Calculated properties

CdSnSSe (P6<sub>3</sub>mc) by HSE06+BSE → median optical transition energy 3.733 eV
Y<sub>2</sub>PdMn<sub>3</sub>Al<sub>4</sub> (P-4m2) by PET-OMat-S (machine-learned potential) (remark: doubtful: it relaxed to a cell whose proportions differ from the given one's by over 8%) → lowest zone-center optical phonon frequency (negative if imaginary) 78.36 cm⁻¹
CO2-III (Cmce) by HSE06+D3 (remark: doubtful: two programs disagree under rVV10) → atomic volume 15.2 Å³ per atom [experiment: CO2 (Pa-3): volume 14.82 Å³/atom (150 K, diffraction)]
C20H14MnS10 (P-1) by r²SCAN → net magnetization 0.07 μB/atom
Sc<sub>3</sub>C<sub>2</sub> (P-3m1) by HSE → atomic volume 16.7 Å³ per atom
La<sub>2</sub>Ru<sub>3</sub>CoGa<sub>4</sub> (P-4m2) by r²SCAN → cell length a 4.379 Å, lattice constant c 9.603 Å, ρ 8.284 g cm⁻³, average nearest-neighbour interatomic distance 2.603 Å
Sc<sub>2</sub>GeAt<sub>2</sub> (R-3m), under biaxial strain of -3% in the (0001) plane by rev-vdW-DF2 → atomic volume 28.2 Å³ per atom
CdZn<sub>3</sub>S<sub>3</sub>Se (Pmm2) by LDA → computed band-gap energy 1.23 eV
Cd<sub>6</sub>Cu (R-3) by SevenNet-l3i5 (machine-learned potential) → Voigt–Reuss–Hill shear modulus 6.38 GPa, Hill-averaged Young's modulus 18.32 GPa, C11 81.13 GPa, C12 58.47 GPa, C13 41.71 GPa, C33 40.93 GPa
Hf<sub>2</sub>RuPdP<sub>2</sub> (P-4m2) by HSE → heat of formation -0.97 eV per atom
AuAg<sub>3</sub> (Pmm2) by AM05 → incompressibility 124 GPa
Cu<sub>5</sub>FCl<sub>4</sub> (I4/mmm) by GFN1-xTB (tight binding) (remark: doubtful) → hole conductivity effective mass (directional harmonic mean) 4.788 m_e
Lu<sub>3</sub>Rh<sub>2</sub>Pt (P4/mmm) by r²SCAN+SOC → heat of formation -1.13 eV per atom
Ta5Nb (P-3m1), -0.75% uniaxial strain along [0001] by r²SCAN → mean ε<sub>trans</sub> 0.242 %
Pb<sub>4</sub>CdS<sub>3</sub>Se<sub>2</sub> (I4/mmm) by rSCAN → computed minimum vertical band gap 0.810 eV
CaRhSe3 (Cmcm, no. 63) by GGA-PBEsol → heat of formation -0.94 eV per atom
zinc silicon phosphide (ZnSiP<sub>2</sub>) (Pna2<sub>1</sub>) by PET-OMAD-S (machine-learned potential) → atomic volume 18.7 Å³ per atom
Ta<sub>5</sub>W<sub>3</sub> (Im-3m) by GGA-PBEsol → computed band-gap energy 0.00 eV
Al<sub>2</sub>BN<sub>2</sub>As (P3m1) by GGA-PBEsol → heat of formation -0.64 eV per atom
CdGe<sub>2</sub> (R-3m) by PET-OMat-S (machine-learned potential) → Voigt–Reuss–Hill shear modulus 13.21 GPa, Hill-averaged Young's modulus 36.04 GPa, C11 73.60 GPa, C12 25.10 GPa, C13 32.45 GPa, C33 69.79 GPa
Cd<sub>3</sub>Be<sub>2</sub>STe<sub>4</sub> (Cm), shear strain of +1.5% between the [010] and [100] directions by HISS → computed minimum vertical band gap 2.335 eV
La<sub>2</sub>SbTe (Cmme) by vdW-DF3-opt2 → DOS within ~0.4 eV of E<sub>F</sub> 0.475 states/eV per atom
iron monosilicide (FeSi) (Pm-3m), under biaxial strain of +0.5% in the (111) plane by LDA (remark: doubtful: the k-mesh, or the interpolation on it, may be too coarse) → DOS within ~0.2 eV of E<sub>F</sub> 0.354 states/eV per atom, mean Fermi speed 1.727 10⁵ m/s
calcium metagermanate wollastonite, under biaxial strain of +1.6% in the (001) plane by PET-OMAD-S (machine-learned potential) → atomic volume 14.7 Å³ per atom [experiment: unstrained CaGeO3 (P-1): volume 14.31 Å³/atom (diffraction)]
LuSeO<sub>3</sub>F (P-1) by r²SCAN → conduction-band effective mass 1.80 m_e
SnSi4Ge4C (Cm), +2.25% biaxial strain in the (100) plane, other dimensions held by r²SCANh+SOC → strain energy E<sub>s</sub> 12.94 meV/atom, ⟨σ<sub>∥</sub>⟩ (tension positive) 4.431 GPa
Rb<sub>3</sub>TaSeTe<sub>3</sub> (R3m) by GGA-PBEsol → heat of formation -0.81 eV per atom
Mg<sub>2</sub>Ge<sub>3</sub>ZnS<sub>6</sub> (P2/m), under 3 GPa by r²SCAN → atomic volume 17.7 Å³ per atom
Mg<sub>5</sub>Pd<sub>4</sub>Ni (P4/mmm) by LDA (remark: doubtful) → DOS within ~0.2 eV of E<sub>F</sub> 0.340 states/eV per atom
CrSn<sub>2</sub> (P6<sub>2</sub>22), under biaxial strain of -1.5% in the (0001) plane by GGA-PBEsol → computed band-gap energy 0.00 eV
MgSr (Pm-3m) by GGA-PBEsol → C44 20.95 GPa, polycrystalline longitudinal sound velocity 3.839 km/s, shear sound speed (polycrystalline) 2.246 km/s, elastic Debye temperature θ<sub>D</sub> 226.2 K
LaInS<sub>3</sub> (Cmc2<sub>1</sub>) by rev-vdW-DF2 → median optical transition energy 5.033 eV